## BaAlGeH (P3m1), (0001) plane strained biaxially by -1%
GGA-PBEsol results
elastic constant C33: 66.57 GPa
elastic constant C44: 43.88 GPa
E_strained − E_unstrained: 1.915 meV/atom
mean biaxial stress (tension positive): -1.416 GPa
VRH Poisson's ratio: 0.201
longitudinal wave velocity of the polycrystalline aggregate: 4.746 km s⁻¹

## NiAs-type nickel antimonide, external pressure of 10 GPa
GGA-PBEsol results
relative change in volume ΔV/V0: -6.406 %

## α-NaFeO2-type potassium bismuth sulfide, lattice parameters set to TlBiS2 values
GGA-PBEsol results
electron effective mass: 0.24 m_e

## yttrium diboride (P6/mmm), lattice parameters set to LuB2 values
r2SCAN meta-GGA results
intrinsic resistivity at 300 K: 12.1 uOhm cm
experiment: unstrained YB2 (P6/mmm): resistivity = 39 μΩ cm (300 K)